Measurements on Fe2CoSi (F-43m) find a = 5.64 Å (polycrystal, 295 K, powder X-ray diffraction).
Task: estimate the BLYP result for inverse Heusler Fe2CoSi (F-43m).
Answer: a-axis length 5.683 Å

Experimentally, ScAl2 (Fd-3m) has a formation enthalpy of -141.6 kJ/mol, or -0.4892 eV/atom (reaction calorimetry).
Task: estimate the hybrid DFT (HSE06) result for C15 ScAl<sub>2</sub> (Fd-3m, #227).
Answer: enthalpy of formation -0.5 eV per atom

Experiment gives CrB2 (P6/mmm) a C33 of 343.3 GPa (single crystal, 300 K, rectangular parallelepiped resonance), a C44 of 143.1 GPa (single crystal, 300 K, rectangular parallelepiped resonance) and a C66 of 233.2 GPa (single crystal, 300 K, rectangular parallelepiped resonance).
Task: estimate the DFT-PBEsol result for AlB2-type chromium diboride.
Answer: elastic tensor component C<sub>33</sub> 412 GPa, elastic tensor component C<sub>44</sub> 170 GPa and elastic tensor component C<sub>66</sub> 240 GPa

In experiments on LiI (Fm-3m), the band gap is 6.0 eV.
Q: What does PBE0 give for lithium iodide (Fm-3m, #225)?
A: The theoretical electronic band gap is 6.0 eV.

Q: What does rev-vdW-DF2 give for tetragonal cesium superoxide?
A: The net magnetization is 0.3 μ_B/atom.

When YCo3B2 (P6/mmm) is measured, the Debye temperature is 573 K (calorimetric, specific heat).
Task: estimate the r2SCAN+D4 result for YCo3B2 (P6/mmm).
Answer: sound velocity, longitudinal 7.33 km s⁻¹, shear sound velocity 4.37 km s⁻¹ and Debye temperature 653 K

Task: estimate the PBE0 result for green phase Y211.
Answer: theoretical minimum direct band gap 4.57 eV

Experiment gives GaTe (C2/m) an electronic permittivity of 6.2.
Task: estimate the PBE0 result for monoclinic gallium telluride (C2/m, #12).
Answer: electronic dielectric constant 6.96